Computed values

Q: What does GGA-PBEsol give for TlMnF₆ in R3̄ (remark: doubtful: two programs disagree under PBEsol)?
A: The largest spin moment on one atom is 2.544 μB.

Q: What does HSE give for ScV₃O₆ in R3?
A: The largest spin moment on one atom is 1.675 μB and the energy of mixing from V2O3 and Sc2O3 in the R-3c structure is 9.571 meV/atom.

Q: What does r²SCAN give for V₆CoSe₂ in P6̄2m (lattice fixed to that of Ti₆CoSe₂) (remark: doubtful: two programs disagree under PBEsol)?
A: The largest spin moment on one atom is 1.922 μB.

Q: What does LDA give for Cr₂S₃ in R3̄c?
A: The largest spin moment on one atom is 3.236 μB.
As measured, Cr2S3 (hexagonal) has an ordered moment of 2.1 μB (for Cr, neutron diffraction).

Task: estimate the LDA result for Pt3Ni2In in P4/mmm.
Answer: largest spin moment on one atom 0.000 μB and spin polarisation near the Fermi level -25.13 %

Q: What does HISS give for V₂SnWS₈ in Pmm2?
A: The largest spin moment on one atom is 1.579 μB.

Task: estimate the PBEsol+D3(BJ) result for orthorhombic CuGeO₃ in Pmma (remark: not the ground state).
Answer: largest spin moment on one atom 0.554 μB

Q: What does r²SCAN give for CoPt₇ in Fm3̄m?
A: The largest spin moment on one atom is 2.363 μB.

Q: What does M05 give for wolframite-type NiMoO4 in P2/c (-3% biaxial strain in the (001) plane) (remark: not the ground state)?
A: The largest spin moment on one atom is 1.674 μB.
Measurements on unstrained NiMoO4 (C2/m) find an ordered moment of 1.62 μB (for Ni, 1.5 K, neutron powder diffraction).

Task: estimate the EV93 result for Rb₂VF₄ in I4/mmm (-1% isotropic strain within the (001) plane).
Answer: largest spin moment on one atom 2.689 μB

Q: What does r2SCAN+SOC give for OsHBr6 in C2/m (at 4 GPa)?
A: The largest spin moment on one atom is 1.597 μB and the largest orbital moment on one atom, in size is 0.035 μB.

Task: estimate the HSE result for CdCrF6 in R-3.
Answer: largest spin moment on one atom 1.735 μB

Q: What does GGA-PBEsol give for Gd2Si2O7 in C2/m (at 20 GPa)?
A: The largest spin moment on one atom is 6.828 μB.

Q: What does GGA-PBEsol give for zinc-blende MnTe (lattice fixed to that of MgTe)?
A: The largest spin moment on one atom is 4.258 μB.
When unstrained MnTe (NiAs type, P63/mmc) is measured, the ordered moment is 5 μB (for Mn).

Q: What does LDA give for Mn₂YBiO₆ in R3?
A: The largest spin moment on one atom is 3.751 μB.

Q: What does B3LYP give for defect chalcopyrite MnGa₂Se₄ (-1.2% isotropic strain within the (001) plane)?
A: The largest spin moment on one atom is 4.510 μB, the energy relative to the unstrained cell is 1.117 meV/atom and the mean in-plane stress, positive in tension is -0.562 GPa.
In experiments on unstrained MnGa2Se4 (I-4), the ordered moment is 4.8 μB (for Mn, neutron powder diffraction at 4.2 and 3 K).

Q: What does r²SCAN give for MnPtCl₆ in R3̄ (remark: doubtful: two programs disagree under PBEsol)?
A: The largest spin moment on one atom is 4.466 μB.

Task: estimate the HSE result for Ba2Cu2MnO2Se2 in I4/mmm.
Answer: largest spin moment on one atom 4.320 μB

Q: What does MS0 give for SmNi₂P₂ in Fmmm ((001) plane strained biaxially by +3%, remaining dimensions unchanged) (remark: doubtful: the run may have ended in a false, metastable or unconverged electronic or spin state)?
A: The largest spin moment on one atom is 3.902 μB.

Task: estimate the r2SCAN+D3(BJ) result for NaAlVO₄ in I4̄.
Answer: largest spin moment on one atom 0.776 μB

Task: estimate the optB86b-vdW result for β-TiBr₃ (at 3 gigapascals).
Answer: largest spin moment on one atom 0.136 μB

Q: What does SCAN+rVV10 give for CaCoOS in Cmc2₁ (applied [010]–[100] shear of +4.5%)?
A: The largest spin moment on one atom is 2.389 μB.
When unstrained CaCoOS (P63mc) is measured, the ordered moment is 2.72 μB (for Co, 8 K, neutron powder diffraction).

Task: estimate the HSE result for TiFeO₃ in Amm2.
Answer: largest spin moment on one atom 3.515 μB
In experiments on TiFeO3 (R-3), the ordered moment is 4 μB (for Fe, approximate, neutron diffraction).

Task: estimate the r2SCAN+rVV10 result for CaMnSi₂O₆ in R3̄ (uniaxial [112̄0] strain of -3%, laterally clamped).
Answer: largest spin moment on one atom 4.387 μB, energy relative to the unstrained cell 7.309 meV/atom and uniaxial stress, positive in tension -6.389 GPa